Calculated properties

CuCoHf2Ge2 in P3m1 by SCAN+rVV10 => calculated band gap Eg 0.00 eV
ordered HgAl3.5In0.5Sb4Te in Pm by sX-LDA => calculated band gap Eg 1.01 eV
linzhiite (FeSi2), (101) slab, 7.1 Å thick film by HSE06 => calculated band gap Eg 0.00 eV [expt.: bulk FeSi2 (β, Cmce): band gap = 0.85 eV (direct)]
La3Pt2NiIn3 in P-62m, (10-10) surface, 6.6 Å film by HSE06 => calculated band gap Eg 0.00 eV
Ta4SeS in Imma by vdW-DF-cx => calculated band gap Eg 0.00 eV
scheelite-type BaMoO4 in I41/a by WC => calculated band gap Eg 4.11 eV [expt.: band gap = 4.43 eV (Urbach fit of absorption edge)]
GeTe in P4/m, (001) slab, 9.9 Å thick film by HSE06 => calculated band gap Eg 1.23 eV [expt.: bulk GeTe (amorphous): optical gap = 0.52 eV (298 K, photon energy where absorption coefficient is 100 cm-1)]
SnZnKCs in Ama2 by HSE03+SOC => calculated band gap Eg 0.86 eV